C9H7NS2 (P21/c): calculated and measured properties

Volume
- calculated, rVV10: 10.96 Å³/atom
- calculated, r2SCAN+D3(BJ): 10.98 Å³/atom
- calculated, r2SCAN+rVV10: 10.88 Å³/atom
- calculated, r2SCAN+D4: 11.06 Å³/atom
- calculated, HSE06+D3(BJ): 11.06 Å³/atom
- calculated, PET-OMAD-S+D3(BJ) (machine-learned potential): 10.56 Å³/atom
- measured: 11.28 Å³/atom (295 K, diffraction)